According to DFT (r2SCAN), Ni₂Pt [Immm] has a maximum local magnetic moment of 0.90 Bohr magnetons, a μ_0M_s of 0.64 T, a magnitude of the spin polarization at the Fermi level of 74 % and an E(lowest non-FM order) − E(FM) of 69 meV per magnetic atom.

At the DFT (r2SCAN) level, FeAlN₂ [Pna2₁] shows a maximum local magnetic moment of 3.42 Bohr magnetons, a μ_0M_s of 0.00 T and an E(lowest non-FM order) − E(FM) of -492 meV per magnetic atom.

According to DFT (r2SCAN), ZnMn₄N₅ [I4/m] has a maximum local magnetic moment of 3.22 Bohr magnetons, a μ_0M_s of 0.00 T, a magnitude of the spin polarization at the Fermi level of 0.00 % and an E(lowest non-FM order) − E(FM) of -92 meV per magnetic atom.

According to r2SCAN+U+rVV10, Ca₉MnO₈(AsO₄)₂ [R3̄m] (remark: the magnetic order is undecided) has a maximum local magnetic moment of 2.73 Bohr magnetons and an E(lowest non-FM order) − E(FM) of 0.0 meV per magnetic atom.

At the r2SCAN+U level, nickel(II) stannate [R3̄] shows a maximum local magnetic moment of 1.71 Bohr magnetons, a μ_0M_s of 0.00 T and an E(lowest non-FM order) − E(FM) of -2 meV per magnetic atom.

At the r2SCAN+U level, FePt₂SbO₈ [P2] shows a maximum local magnetic moment of 3.96 Bohr magnetons, a μ_0M_s of 0.00 T and an E(lowest non-FM order) − E(FM) of -13 meV per magnetic atom.

According to r2SCAN+rVV10, CuCdMnPtO₆ [Pmma] has a maximum local magnetic moment of 2.54 Bohr magnetons, a μ_0M_s of 0.22 T and an E(lowest non-FM order) − E(FM) of -47 meV per magnetic atom.

At the r2SCAN+U level, Ca2VO3 [P-3m1] shows a maximum local magnetic moment of 2.22 Bohr magnetons, a μ_0M_s of 0.00 T and an E(lowest non-FM order) − E(FM) of -101 meV per magnetic atom.

At the r2SCAN+U level, Ni₉O₁₄ [R3] (remark: the magnetic order is undecided) shows a maximum local magnetic moment of 1.52 Bohr magnetons, a μ_0M_s of 0.44 T, a magnitude of the spin polarization at the Fermi level of 100 % and an E(lowest non-FM order) − E(FM) of 3 meV per magnetic atom.

According to DFT (r2SCAN), TiCuAu3 [Cm] (remark: the magnetic order is undecided) has a maximum local magnetic moment of 0.30 Bohr magnetons, a μ_0M_s of 0.00 T, a magnitude of the spin polarization at the Fermi level of 0.00 % and an E(lowest non-FM order) − E(FM) of -2 meV per magnetic atom.

Measurements on Fe4N (cubic, Pm-3m) find a saturation magnetisation of 1.89 T (298 K). Measurements on Fe4N (perovskite type, Pm-3m) find an ordered moment of 2 μB (for Fe, Fe(f) site). According to DFT (r2SCAN), tetrairon mononitride [I4/mmm] has a maximum local magnetic moment of 2.79 Bohr magnetons, a μ_0M_s of 2.38 T, a magnitude of the spin polarization at the Fermi level of 86 % and an E(lowest non-FM order) − E(FM) of 253 meV per magnetic atom.

According to r2SCAN+U, BaSr₂Y₂Cu₂PtO₁₀ [Cm] has a maximum local magnetic moment of 0.64 Bohr magnetons, a μ_0M_s of 0.00 T and an E(lowest non-FM order) − E(FM) of -3 meV per magnetic atom.

According to r2SCAN+U, monoclinic FeNbO4 [P2/c] has a maximum local magnetic moment of 3.99 Bohr magnetons, a μ_0M_s of 0.00 T and an E(lowest non-FM order) − E(FM) of -18 meV per magnetic atom.

According to r2SCAN+rVV10, VSi₂N₄ [P6₃/mmc] (remark: the magnetic order is undecided) has a maximum local magnetic moment of 0.79 Bohr magnetons, a μ_0M_s of 0.17 T and an E(lowest non-FM order) − E(FM) of 0.0 meV per magnetic atom.

At the DFT (r2SCAN) level, Sc₄Tc₃In [Pmma] shows a maximum local magnetic moment of 1.16 Bohr magnetons, a μ_0M_s of 0.00 T, a magnitude of the spin polarization at the Fermi level of 0.00 % and an E(lowest non-FM order) − E(FM) of -38 meV per magnetic atom.

At the DFT (r2SCAN) level, TaMo2S6 [Cmcm] shows a maximum local magnetic moment of 0.20 Bohr magnetons, a μ_0M_s of 0.00 T, a magnitude of the spin polarization at the Fermi level of 0.00 % and an E(lowest non-FM order) − E(FM) of -7 meV per magnetic atom.

At the r2SCAN+U level, FeIrO₂ [R3̄m] shows a maximum local magnetic moment of 3.84 Bohr magnetons, a μ_0M_s of 1.13 T, a magnitude of the spin polarization at the Fermi level of 41 % and an E(lowest non-FM order) − E(FM) of 32 meV per magnetic atom.

At the DFT (r2SCAN) level, wilkmanite (Ni3Se4) [C2/m] shows a maximum local magnetic moment of 0.88 Bohr magnetons, a μ_0M_s of 0.04 T and a magnitude of the spin polarization at the Fermi level of 41 %.

At the DFT (r2SCAN) level, TiRu₂Te [Fm3̄m] shows a maximum local magnetic moment of 0.86 Bohr magnetons, a μ_0M_s of 0.34 T and a magnitude of the spin polarization at the Fermi level of 54 %.

When MnS (Fm-3m) is measured, the ordered moment is 5 μB (α, for Mn, low temperature, neutron diffraction). According to r2SCAN+rVV10, alpha-manganous sulfide has a maximum local magnetic moment of 4.28 Bohr magnetons, a μ_0M_s of 0.00 T and an E(lowest non-FM order) − E(FM) of -122 meV per magnetic atom.

According to DFT (r2SCAN), HfFe₃ [P6₃/mmc] has a maximum local magnetic moment of 2.64 Bohr magnetons, a μ_0M_s of 1.27 T, a magnitude of the spin polarization at the Fermi level of 2 % and an E(lowest non-FM order) − E(FM) of 80 meV per magnetic atom.

According to DFT (r2SCAN), NdCoC₂ [Cc] (remark: 4f moments left out; the magnetic order is undecided) has a maximum local magnetic moment of 0.29 Bohr magnetons, a μ_0M_s of 0.00 T, a magnitude of the spin polarization at the Fermi level of 0.00 % and an E(lowest non-FM order) − E(FM) of -3 meV per magnetic atom.

Measurements on MnCoGe (Pnma) find a saturation moment per atom of 1.387 μB (polycrystal, 5 K, SQUID magnetometry). Measurements on MnCoGe (hexagonal Ni2In-type, P63/mmc) find an ordered moment of 2.4 μB (for Mn, NMR). According to DFT (r2SCAN), MnCoGe [Ima2] has a maximum local magnetic moment of 3.49 Bohr magnetons, a μ_0M_s of 1.31 T, a magnitude of the spin polarization at the Fermi level of 4 % and an E(lowest non-FM order) − E(FM) of 111 meV per magnetic atom.

At the r2SCAN+U level, Mg₁₃Ni₁₀O₂₄ [P1̄] (remark: the magnetic order is undecided) shows a maximum local magnetic moment of 1.68 Bohr magnetons, a μ_0M_s of 0.27 T and an E(lowest non-FM order) − E(FM) of -52 meV per magnetic atom.